Y2IrGa (space group P4/mmm), neutral Y vacancy, 32-atom cell
functional: DFT (PBEsol)
mean outward shift of the defect site's first shell of neighbours: -0.160 Å
largest shift of a host atom: 1.588 Å

hexagonal digallium trisulfide
functional: hybrid DFT (HSE06)
remark: doubtful: it includes the strain energy of another functional's geometry
formation energy: -0.8 eV/atom
experimental value: Ga2S3 (Cc): formation enthalpy -516 kJ/mol (298 K, thermochemical tables)

Zr2Sn3S7Se3 (space group Cm), sheet, 1 layer
functional: HSE06+D3
calculated band gap: 1.7 eV

ordered W₀.₂₅Mo₀.₇₅S₀.₅Se₁.₅ (space group Pm, no. 6), neutral Mo vacancy (VMo) (site 3 of 3), relative to the pure elements, supercell of 24 atoms
functional: r²SCAN+rVV10
remark: doubtful: the cell, or its vacuum, may be too small for this result
formation energy: 5.7 eV

Al₁₁Ti₅ (space group P4mm, no. 99)
functional: optB86b-vdW
density of states within about 0.4 eV of the Fermi level: 0.474 states/eV per atom

ordered PbS₀.₂₅Se₀.₂₅Te₀.₅ (space group C2/m, no. 12), (0 1 0)-oriented surface, 8.8 Å thin film
functional: DFT (r2SCAN)
surface energy: 0.3 J/m2

NiAs-type aluminum monophosphide (space group P6₃/mmc, no. 194), (10-10)-oriented surface, 18.6 Å thin film
functional: DFT (r2SCAN)
surface energy: 1.2 J/m2

ordered InP₀.₇₅As₀.₂₅ (space group R3m, no. 160), (11-20)-oriented surface, 8.4 Å thin film
functional: hybrid DFT (HSE06)
ionization energy: 5.6 eV

MnTi₄Se₈ (space group F-43m, no. 216), (0 0 1)-oriented surface, 10.4 Å thin film
functional: DFT (r2SCAN)
remark: doubtful
surface energy: 0.2 J/m2

L12 Pt₃Ti (space group Pm-3m, no. 221), substitutional Co on the Pt site (CoPt), site fraction 1/24
functional: DFT (r2SCAN)
lattice constant a: 3.907 Å
mean distance from the doped site to its 12 nearest neighbours: 2.711 Å
change in volume per atom: -1.032 %

Ga₂Nb₂Ti (space group P4/mbm, no. 127), (1 0 1)-oriented surface, 12.4 Å thin film
functional: optB88-vdW
remark: doubtful: it includes the strain energy of another functional's geometry
surface energy: 2.3 J/m2

Gd4PdGa12 (space group Im-3m), Si substituting for Ga (9-fold site), 1 in 24
functional: BEEF-vdW
remark: doubtful: it includes the strain energy of another functional's geometry
substitution energy: 0.3 eV

Cu₆Pt (space group I4/mmm, no. 139), (1 0 1)-oriented surface, 8.0 Å thin film
functional: HISS
density of states within about 0.2 eV of the Fermi level: 0.262 states/eV per atom

BaPbHfZrO6 (space group Cm)
functional: DFT (PBEsol)
remark: doubtful: the cell and its end members may not have kept one structure
energy of mixing from BaPbHf2O6 and BaPbZr2O6 in the Imm2 structure: 0.188 meV/atom

ordered LiNbSe₁.₅S₀.₅ (space group P3m1, no. 156)
functional: r²SCAN+D3(BJ)-ATM
hole mass (harmonic mean over directions): 0.609 m_e

VTi₂Zr₂N₅ (space group R3m, no. 160), substitutional C on the N site (C(N)) (next to 3 V and 3 Zr), site fraction 1/20
functional: DFT (PBEsol)
lattice constant a: 3.068 Å
lattice constant c: 37.37 Å
mean distance from the doped site to its 6 nearest neighbours: 2.114 Å
change in volume per atom: 0.421 %